Crystal  Symmetry  Theory  Result  observed
orthorhombic bismuth manganite  Pnma, no. 62  PBEsol+DMFT at 600 K, paramagnetic  instantaneous local moment by DMFT 4.01 μB; lasting local moment by DMFT 3.89 μB; paramagnet's gap by DMFT 0.0 eV  BiMnO3 (monoclinic distorted perovskite, C2/c): band gap 0.9 eV (powder, soft X-ray emission and absorption)
tetragonal Ba₃Ru₂O₇  I4/mmm, no. 139  r2SCAN+DMFT at 600 K, paramagnetic  instantaneous local moment by DMFT 1.812 μB; lasting local moment by DMFT 1.16 μB; paramagnet's gap by DMFT 0.0 eV  -
double perovskite bismuth nickel manganese oxide  P2₁/c, no. 14  PBEsol+DMFT at 600 K, paramagnetic  instantaneous local moment by DMFT 3.141 μB; lasting local moment by DMFT 2.96 μB; paramagnet's gap by DMFT 2.3 eV  -
rhombohedral Ni₂ScSbO₆  R3, no. 146  r2SCAN+DMFT at 600 K, paramagnetic  instantaneous local moment by DMFT 1.918 μB; lasting local moment by DMFT 1.88 μB; paramagnet's gap by DMFT 4.0 eV  -
wolframite-type iron(III) niobate  -  PBEsol+DMFT at 600 K, paramagnetic  instantaneous local moment by DMFT 4.715 μB; lasting local moment by DMFT 4.68 μB; paramagnet's gap by DMFT 2.9 eV  optical gap 2.04 eV (monoclinic, powder, diffuse reflectance)
CuNi3O6  Cmmm  r2SCAN+DMFT at 600 K, paramagnetic  instantaneous local moment by DMFT 1.318 μB; paramagnet's gap by DMFT 0.0 eV  -
monoclinic Sr₂IrNbO₆  C2/m, no. 12  PBEsol+DMFT at 600 K, paramagnetic  instantaneous local moment by DMFT 1.41 μB; lasting local moment by DMFT 0.04 μB; paramagnet's gap by DMFT 1.6 eV  -
scheelite-type potassium perruthenate  -  PBEsol+DMFT at 600 K, paramagnetic  instantaneous local moment by DMFT 1.721 μB; lasting local moment by DMFT 0.56 μB; paramagnet's gap by DMFT 0.0 eV  -
cubic CaMn₃Ti₄O₁₂  Im3̄, no. 204  PBEsol+DMFT at 600 K, paramagnetic  instantaneous local moment by DMFT 4.805 μB; lasting local moment by DMFT 4.78 μB; paramagnet's gap by DMFT 1.5 eV  -
spinel MnV₂O₄  -  PBEsol+DMFT at 600 K, paramagnetic  instantaneous local moment by DMFT 4.818 μB; lasting local moment by DMFT 4.80 μB; paramagnet's gap by DMFT 0.8 eV  -
tetragonal dicalcium manganate  I4/mmm, no. 139  PBEsol+DMFT at 600 K, paramagnetic  instantaneous local moment by DMFT 3.097 μB; lasting local moment by DMFT 2.89 μB; paramagnet's gap by DMFT 1.6 eV  -